At the MACE-MPA-0 (machine-learned potential) level, silver gallate (space group No. 122) shows a V/N of 14 Å³ per atom. In the lab, AgGaO2 (Pna21) shows a volume of 13.59 Å³/atom (293 K, diffraction).
According to DFT-PBE, LaAgV₂O₆ (space group No. 123) (at 8 GPa) has a density of states within about 0.2 eV of the Fermi energy of 0.341 states/eV per atom, an electron spin polarization in an energy window around EF of 17.57 % and a max. atomic spin moment ms of 0.630 Bohr magnetons.
At the DFT-PBE level, Ca2HfZrO6 (space group P4/mmm) shows a computed min. direct gap of 3.779 eV.
At the PET-OMat-S (machine-learned potential) level, Li₂Cr₃SO₈ (space group No. 166) shows a frequency of the lowest Γ-point optical mode (negative values denote imaginary frequencies) of -229.8 cm⁻¹.
At the PBE+D3 level, wurtzite zinc(II) sulfide shows an elastic modulus C33 of 151.4 GPa and an elastic modulus C44 of 28.62 GPa. Measurements on it find a C33 of 138 GPa (single crystal, ultrasonic) and a C44 of 29 GPa (single crystal, ultrasonic).
At the DFT-PBE level, ordered In₀.₂Al₀.₈P (space group No. 160) (-3% uniaxial strain along [0001], other dimensions held) shows a frequency of the lowest Γ-point optical mode (negative values denote imaginary frequencies) of 51.38 cm⁻¹.
At the DFT-PBEsol level, MgAgCdSn (space group F-43m) shows a V/N of 21 Å³ per atom.
At the DFT-PBE level, CdMgZn2Se4 (space group P-42m) (+2.4% biaxial strain in the (110) plane, other dimensions held) shows an electron band mass of 0.10 mₑ.
According to DFT-PBEsol, PbHCl (space group No. 194) (remark: doubtful) has a V/N of 19 Å³ per atom.
At the SevenNet-l3i5 (machine-learned potential) level, RuIr (space group No. 187) shows a frequency of the lowest Γ-point optical mode (negative values denote imaginary frequencies) of 132.2 cm⁻¹.
According to DFT-PBEsol, Zr₄Cr₃N₇ (space group No. 12) (-2% uniaxial strain along [100]) has a lattice constant a of 9.487 Å, a unit-cell edge length b of 4.456 Å, a c lattice constant of 7.010 Å, a density ρ of 7.003 g/cm³, an average nearest-neighbor distance of 2.099 Å and a minimum first-shell coordination distance d_min of Zr of 2.164 Å.
According to DFT-PBE, Fe5Ni2 (space group C2/m) has a density of states within about 0.2 eV of the Fermi energy of 1.013 states/eV per atom, an electron spin polarization in an energy window around EF of -48.56 % and a max. atomic spin moment ms of 2.663 Bohr magnetons.
At the DFT-PBEsol level, Ge3Si3N8 (space group Pm) (-1.5% uniaxial strain along [010]) (remark: doubtful) shows a directional harmonic mean hole mass ⟨1/mh*⟩⁻¹ of 5.834 mₑ.
At the revPBE level, ordered WGe₀.₅Si₀.₅ (space group No. 187) shows a density of states within about 0.2 eV of the Fermi energy of 0.338 states/eV per atom and a ⟨vF⟩ of 4.500 10⁵ m/s.
At the DFT-PBEsol level, ordered Ge₀.₅Si₀.₅O₂ (space group No. 150) (+1% biaxial strain in the (0001) plane) (remark: doubtful) shows a directional harmonic mean hole mass ⟨1/mh*⟩⁻¹ of 2.149 mₑ.
According to DFT-PBE, ScIn₂AlN₄ (space group No. 5) has a density ρ of 6.391 g/cm³, an average nearest-neighbor distance of 2.186 Å, a lattice constant a of 6.360 Å, a unit-cell edge length b of 12.85 Å, a c lattice constant of 5.532 Å and a β angle of the conventional unit cell of 124.7 °.
At the DFT-PBEsol level, GaAsP₂Se₆ (space group No. 4) (+2% biaxial strain in the (100) plane) shows a strain energy Es of 1.743 meV atom⁻¹ and a mean biaxial stress (tension positive) of 0.614 GPa.
At the MACE-MPA-0 (machine-learned potential) level, CsRbZrF₆ (space group No. 164) (+0.75% uniaxial strain along [1-100]) shows a strain energy Es of 0.078 meV atom⁻¹ and a uniaxial stress (+ tensile, − compressive) of 0.159 GPa.
According to PET-OMAD-S (machine-learned potential), TaV₂MoCN₃ (space group No. 156) has a formation energy from the elements of -0.9 eV atom⁻¹.
At the rev-vdW-DF2 level, Cd3Br4Cl2 (space group P-1) (-1.2% biaxial strain in the (100) plane) shows a V/N of 27 Å³ per atom.
At the DFT (r2SCAN) level, KScHf2O6 (space group Pmm2) (on the lattice of KScTi2O6) shows an average nearest-neighbor distance of 2.016 Å and an average Hf-site bond length (5 nearest neighbors) of 1.956 Å.
At the DFT-PBE level, HfCr₂N₃ (space group No. 139) shows a magnetization M of 0.9 μB per atom.
According to DFT-PBE, matlockite PbFCl has a frequency of the lowest Γ-point optical mode (negative values denote imaginary frequencies) of 36.84 cm⁻¹, a ⟨ε∞⟩ of 4.527, a n_avg (long-wavelength limit, mean over directions) of 2.128 and a ne − no of -0.132. When it is measured, the refractive index is 2.1 (matlockite, at 589 nm).
At the PET-OMat-S (machine-learned potential) level, Ge₂BiSbS₅ (space group No. 8) (-1.5% uniaxial strain along [001], other dimensions held) shows a strain energy Es of 2.380 meV atom⁻¹ and a uniaxial stress (+ tensile, − compressive) of 0.259 GPa.